DFT results

- Zr2MoGe2 (P4/mbm): HSE calculated band gap 0.00 eV
- Ga₂TeSe (P3̄m1, #164): GW (G0W0 from r2SCAN) (remark: doubtful: the result may owe much to the strain of another method's geometry) calculated band gap 1.30 eV; vs measured: GaTe0.5Se0.5 (alloy, monoclinic, C2/m): band gap = 1.8 eV (nanostructure, photoluminescence)
- Mn2RhSe4 (C2/m), spins 120° spiral: HSE calculated band gap 0.00 eV
- MoNb₃As₆ (Cm, #8), at p = 12 GPa: HSE calculated band gap 0.00 eV
- B2NSb, sheet: GGA-PBEsol (remark: doubtful: the gap is so narrow that the bands may be crossed or inverted) calculated band gap 0.11 eV
- ZnMn₃C₂ (P6₃/mmc, #194), AFM stacking of FM (112̄0) layers: HSE calculated band gap 0.00 eV
- Ga₄CoRhSc₂ (Amm2, #38): AM05 calculated band gap 0.00 eV
- CrCsTe₂ (R3m, #160), at p = 1.5 GPa: PBEsol+DMFT calculated band gap 0.73 eV
- Ru₂PbS₆ (P3̄1m, #162), at p = 6 GPa: WC calculated band gap 0.00 eV
- SnBeLi₂Se₄ (I4̄, #82), at p = 1 GPa: GGA-PBEsol calculated band gap 1.87 eV
- AlSBr (R3m): evGW0@PBEsol calculated band gap 4.65 eV
- Cd4Hf3SnO12 (P-1), -1.5% uniaxial strain along [001]: BEEF-vdW calculated band gap 2.34 eV
- C2N2O6S2 (C2/c), at 4.5 GPa: HSE06+D3(BJ) calculated band gap 5.28 eV
- In₂BiLaO₆ (P6̄m2, #187): r2SCANh calculated band gap 2.33 eV
- GeH₂I₂ (C2/m, #12): MS0 calculated band gap 2.40 eV
- ZnAg₂GeSSe₃ (Cm, #8): HSE calculated band gap 1.01 eV
- cadmium selenate (Cmcm, #63): evGW@r2SCAN calculated band gap 5.28 eV
- C₁₂H₄F₄Cl₂O₂ (P1̄, #2), at p = 2 GPa: HSE06+D3(BJ) calculated band gap 2.05 eV
- carbon diselenide (P4₂/mnm, #136), sheared by +1.5% between the [110] and [001] axes: rev-vdW-DF2 calculated band gap 2.36 eV
- Li₂GeTe₃ (Cm, #8), atomic ordering with Cm symmetry: HSE calculated band gap 0.81 eV
- Sr2MgReO6 (I4/m): LAK calculated band gap 0.00 eV
- L12 Ni₃Ti: HSE calculated band gap 0.00 eV
- NpRh2Ge2 (I4/mmm), +1.5% uniaxial strain along [001]: HSE calculated band gap 0.00 eV
- Mo3Pt2 (P63/mmc): WC calculated band gap 0.00 eV
- CoRhSr₂N (P4/mmm, #123): MS0 (remark: doubtful: the cell isn't fully relaxed) calculated band gap 0.00 eV
- TCNE (P2₁/c, #14), +1.6% (010) biaxial strain, out-of-plane dimension fixed: r2SCAN+D3(BJ) calculated band gap 2.28 eV
- Bi₂FeTa₆ (P6̄2m, #189), in the unit cell of Zr₆FeBi₂: HSE calculated band gap 0.00 eV
- MnRu2PdCo2 (P4mm): rVV10 (remark: not the ground state) calculated band gap 0.00 eV
- 4H-tin(IV) sulfide, uniaxially strained by -2% along [112̄0]: DD-r2SCANH calculated band gap 2.43 eV; vs measured: unstrained SnS2 (4-layer polytype, P63mc): band gap = 2.22 eV (optical absorption)
- Zr₃S₂Se₂Te₂ (P3̄m1, #164): LDA calculated band gap 0.00 eV
- chalcopyrite zinc tin antimonide: HSEsol+SOC calculated band gap 0.35 eV; vs measured: band gap = 0.4 eV (chalcopyrite, 298 K)
- rock salt germanium monoselenide, at p = 2 GPa: r²SCAN calculated band gap 0.00 eV; vs measured: GeSe (Pnma) at ambient pressure: band gap = 1.13 eV (single crystal, room-temperature absorption)